- cubic perovskite BZO: r2SCAN meta-GGA electronic permittivity 4.47; vs expt.: electronic permittivity 4
- BaAl4Se7 (barium aluminum selenide) [Pc, #7]: vdW-DF3-opt2 volume 26 Å³/atom; vs expt.: volume 25.32 Å³/atom (93 K, diffraction)
- TaFe2 [P63/mmc]: optB88-vdW net magnetic moment 0.1 μB/atom
- hexagonal La2O3 [P-3m1]: HSE06+D3 elastic constant C33 139 GPa, elastic constant C44 73.4 GPa, elastic constant C66 47.1 GPa
- intermetallic RbBi2 [Fd-3m, #227]: DFT-LDA formation energy -0.4 eV/atom
- α-MnAs [P63/mmc]: HSE06+D3 volume 18 Å³/atom; vs expt.: MnAs (Pnma): volume 16.73 Å³/atom (diffraction)
- Na2Ti2Sb2O [I4/mmm]: r2SCANh spin moment of Ti 0.65 μB
- La3Si2 (lanthanum silicide) [P4/mbm, #127]: optB86b-vdW lattice constant a 7.879 Å, lattice constant c 4.403 Å; vs expt.: a = 7.87, c = 4.5 Å
- LiGaO2 [Pna21]: HSE06+D3 formation energy -2.2 eV/atom
- EuGeLi2S4 [I-42m, #121]: BLYP formation energy -1.3 eV/atom
- Ga2Sn2S5 (gallium tin sulfide) [Pna21, #33], on the r2SCAN structure: LC-ωPBE calculated band gap 6.6 eV; vs expt.: Ga2Sn2S5 (orthorhombic): band gap 2.14 eV
- KIO4 (potassium periodate) [I41/a, #88]: HSE06, corrected for spin-orbit coupling formation energy -0.6 eV/atom; vs expt.: formation enthalpy -467.2 kJ/mol (298 K)